Calculations on the Lu-Pd-Au compound LuPdAu2 in P4/mmm with r²SCAN yield a volume per atom of 18.3 Å³/atom.
Calculations on lutetium magnesium fluoride (LuMgF5) in C2/c with r²SCAN yield a volume per atom of 13.6 Å³/atom.
Calculations on ThCr2Si2-type SmCo2Si2 with r²SCAN yield a volume per atom of 14.9 Å³/atom.
Calculations on 1T-NbSe2 with r²SCAN yield a volume per atom of 23.1 Å³/atom. In the lab, NbSe2 (P-6m2) shows a volume of 21.56 Å³/atom (diffraction).
With r2SCAN+rVV10, we obtain for tantalum oxide (TaO2) in P-42_1m a volume per atom of 11.6 Å³/atom. In the lab, TaO2 (I41/a) shows a volume of 11.31 Å³/atom (diffraction).
With r²SCAN, we obtain for the Ti-Fe compound TiFe3 in Fm-3m a volume per atom of 12.4 Å³/atom.
Calculations on cerium thorium oxide (CeTh2O6) in Immm with r²SCAN yield a volume per atom of 14.2 Å³/atom.
With r²SCAN, we obtain for cesium silver chloride (Cs5AgCl4) in P4/mmm a volume per atom of 36.9 Å³/atom.
Calculations on Ba2La3P3H4 in I4/mmm with r²SCAN yield a volume per atom of 23.9 Å³/atom.
With optB86b-vdW, we obtain for sodium cadmium antimonide (NaCdSb) in Pnma a volume per atom of 26.8 Å³/atom.
Calculations on BeAs2O6 in C2 with r²SCAN yield a volume per atom of 12.1 Å³/atom.
Calculations on the Ra-Ba-Pt compound Ra7BaPt in I4mm with r²SCAN yield a volume per atom of 64.9 Å³/atom.
Calculations on B16 Ba7 O31 in C2 with r²SCAN yield a volume per atom of 13.8 Å³/atom.
With r2SCAN+rVV10, we obtain for copper manganese hafnium sulfide (Cu2MnHfS4) in Pm a volume per atom of 17.7 Å³/atom.
Calculations on Cl1 Ga1 Hf1 S4 in Pmmn with r2SCAN+rVV10 yield a volume per atom of 21.3 Å³/atom.
Calculations on ScInCl6 in R3 with r2SCAN+rVV10 yield a volume per atom of 26.0 Å³/atom.